DFT results

According to r2SCAN, a (11-20)-oriented surface of ZnNbF6 (P312) (10.0 Å thick layer) has a workfunction of 4.9 eV. When W (bcc, Im-3m) is measured, the work function is 5.3 eV (single crystal, (110) face, thermionic emission). According to PBEsol, a (110)-oriented surface of beta-W (4.4 Å thick layer) has a workfunction of 4.7 eV. At the PBEsol level, a (100)-oriented surface of Sc2AlSi2 (P4/mbm) (16.4 Å thick layer) shows a workfunction of 3.6 eV. In experiments on HfB2 (P6/mmm), the work function is 3.85 eV. At the r2SCAN level, the (11-20) surface of AlB2-type HfB2 (P6/mmm) (7.8 Å film) shows a workfunction of 4.3 eV. According to r2SCAN, a (100)-oriented surface of ScNb2Si2 (P4/mbm) (6.9 Å thick layer) has a workfunction of 3.9 eV. At the TM level, a (110)-oriented surface of WRhPt (Imm2) (8.9 Å thick layer) shows a workfunction of 5.2 eV. At the HSE06 level, a (101)-oriented film of Ca2ScPd3 (roughly 10 angstroms thick, using the ordered phase's crystallographic axes, outermost calcium atoms replaced by strontium) shows a workfunction of 3.0 eV. In experiments on IrSi (Pnma), the work function is 5.08 eV (photoemission in UHV). According to vdW-DF3-opt1, a (010)-oriented surface of orthorhombic IrSi (6.5 Å thick layer) has a workfunction of 5.0 eV. At the HSE06 level, a (101)-oriented surface of CaRuB (P4/nmm) (10.6 Å thick layer) shows a workfunction of 3.9 eV. According to r2SCAN+rVV10, a (110)-oriented surface of Co3CuAl2 (P4mm) (5.9 Å thick layer) has a workfunction of 4.7 eV. At the r2SCAN+D4 level, a (110)-oriented surface of AgIn4 (I4/mmm) (9.3 Å thick layer) shows a workfunction of 4.1 eV. At the HISS+SOC level, a (110)-oriented film of LaYInGa (roughly 8 Å in thickness, outermost In sites occupied by Pb) shows a workfunction of 3.8 eV.